Simulation summary

According to PBEsol, Pu2BiSb [P4/mmm] has a net spin moment of 2.5 Bohr magnetons per atom.

According to rVV10, Cl substituting for Te (site 1 of 6) in TiMo3Se2Te6 [P3m1] (1 in 18) has a substitution energy E_sub of -0.2 eV.

According to r²SCAN, the ordered Mg0.75Zn0.25O (100) surface [Imm2] (3.5 Å thick layer) has an ionization energy of 5.3 eV.

At the LDA level, a ruthenium dopant on a technetium site in α-TcCl3 (substituted fraction x = 1/6) shows a calculated energy gap between occupied and unoccupied states of 0.175 eV.

At the PBEsol+DMFT level, LaMn2Al2C [P4/mmm] shows a largest screened d-shell local moment in the paramagnetic phase of 1.105 μ_B and a maximum equal-time d-shell moment of 2.207 μ_B.

According to HSE06, the Au5In (110) surface [P2/m] (5.7 Å thick layer) (remark: doubtful: the cells may differ in a second way, such as a distortion that only some of them made, so their differences needn't come from the stated change) has a WF of 4.8 eV.

At the LDA level, In3Bi2SbS6 [Cm] shows a formation energy of -0.4 eV per atom.

At the PET-OMAD-S+D3(BJ) (machine-learned potential) level, Al2SiSe [I-42d] shows an atomic volume of 23 Å³/atom.

At the r²SCAN+SOC level, Y5SiSe5 [C2/m] (remark: doubtful: it includes the strain energy of another functional's geometry) shows a formation energy of -2.0 eV per atom.

According to r²SCAN, Sb substituting for N (site 3 of 3) in In3Ga2N5 [Imm2] (1 in 15) has an a of 3.434 Å, a unit cell dimension b of 17.42 Å, a unit cell dimension c of 4.893 Å, a ⟨dNN⟩ (dopant site, 4-fold coordination) of 2.574 Å and an atomic volume change ΔΩ/Ω0 of 6.216 %.

As measured, bulk LaScO3 (Pnma) has a band gap of 6.0 eV (onset of optical conductivity). At the HISS level, the LaScO3 (11-20) surface [P-6m2] (11.9 Å thick layer) shows a calculated min. direct gap of 3.125 eV.

At the PBEsol level, CuHg2BS4 [I-4] shows an atomic volume of 19 Å³/atom.

At the rMS-RPBEl level, a tungsten dopant on a molybdenum site in ZrMo2B4 [C2/m] (substituted fraction x = 1/10) shows a near-Fermi-level density of states (DOS, window half-width ≈ 0.4 eV) of 0.349 states/eV per atom.

At the HSE06 level, RbAg3Te2 [C2/m] shows an a of 10.57 Å, a unit cell dimension b of 6.098 Å, a unit cell dimension c of 7.153 Å, a crystal density of 4.786 g cm⁻³, a ⟨dNN⟩ of 2.870 Å and an average bond length from Rb to its 6 closest atoms of 3.853 Å.

According to PBEsol+DMFT, the FeCr2Se4 (010) surface [C2/m] (3.6 Å thick layer) has a largest screened d-shell local moment in the paramagnetic phase of 3.154 μ_B and a maximum equal-time d-shell moment of 3.479 μ_B.

At the HSE06 level, neutral hydrogen in an interstitial position in Ca2Pd3Bi [R-3m] (24 atoms per supercell) shows a near-Fermi-level density of states (DOS, window half-width ≈ 0.4 eV) of 0.348 states/eV per atom.

According to r²SCAN, ordered YNi2Ge1.5Si0.5 [P-4m2] has an a of 4.005 Å and a unit cell dimension c of 9.635 Å.

At the PBEsol level, Al5P3Sb2 [Imm2] shows a formation energy of -0.3 eV per atom.

At the optB88-vdW level, YAg2GaAl [P4/nmm] shows a near-Fermi-level density of states (DOS, window half-width ≈ 0.2 eV) of 0.547 states/eV per atom.

According to HSE06, Sc2Mn3Zn3Cd [Cm] (remark: doubtful: the cell isn't fully relaxed) has an atomic volume of 15 Å³/atom.

According to PBEsol, a neutral platinum vacancy (next to 5 Sb and 1 Sn) in Pt2SnSb3 [Pm] (24-site supercell, all Δμ = 0 relative to the elemental phases) has a defect formation enthalpy ΔHf of 2.9 eV.

At the WC level, the SrCa2Pd2 (100) surface [P4/mbm] (11.8 Å thick layer) shows a WF of 1.9 eV.

At the r²SCAN+SOC level, the AgGeSiP3 (010) surface [Cm] (7.5 Å thick layer) shows a calculated bandgap energy of 0.3 eV.

According to TASK, NbSnPtS6 [P3m1] has a near-Fermi-level density of states (DOS, window half-width ≈ 0.4 eV) of 0.210 states/eV per atom.

At the r²SCAN+D3(BJ)-ATM+SOC level, a neutral N interstitial in Y4AsTe3 [Cmmm] (32-atom cell) shows a near-Fermi-level density of states (DOS, window half-width ≈ 0.4 eV) of 0.374 states/eV per atom.

According to r²SCAN, a cadmium dopant on a silver site in RaAgSF [P4/nmm] (substituted fraction x = 1/8) has a substitution energy E_sub of 0.7 eV.

According to SOGGA, As substituting for Ni in Ti2Ni [Fd-3m] (1 in 8) has a near-Fermi-level density of states (DOS, window half-width ≈ 0.4 eV) of 1.359 states/eV per atom.

According to HSE06, the ordered Ga0.8Al0.2Sb (100) surface [I-4] (19.4 Å thick layer) has an electron affinity of 3.9 eV.

At the HSE06 level, a neutral bismuth interstitial in CaLa2Bi9 [P4/mmm] (24-site supercell, all Δμ = 0 relative to the elemental phases) (remark: doubtful: it includes the strain energy of another functional's geometry) shows a defect formation enthalpy ΔHf of 1.3 eV.

At the PBEsol+DMFT level, a neutral Rh vacancy (4-fold site) in MnRh6SiAs3 [P-6m2] (33-atom cell) shows a largest screened d-shell local moment in the paramagnetic phase of 4.065 μ_B and a maximum equal-time d-shell moment of 4.136 μ_B.

At the MACE-MPA-0 (machine-learned potential) level, Y2NBi [P4/nmm] shows a B0 of 78 GPa.

At the HISS level, the (010) surface of FeP4 [C2221] (10.1 Å film) (remark: doubtful: it includes the strain energy of another functional's geometry) shows a surface energy σ of 1.8 J m-2.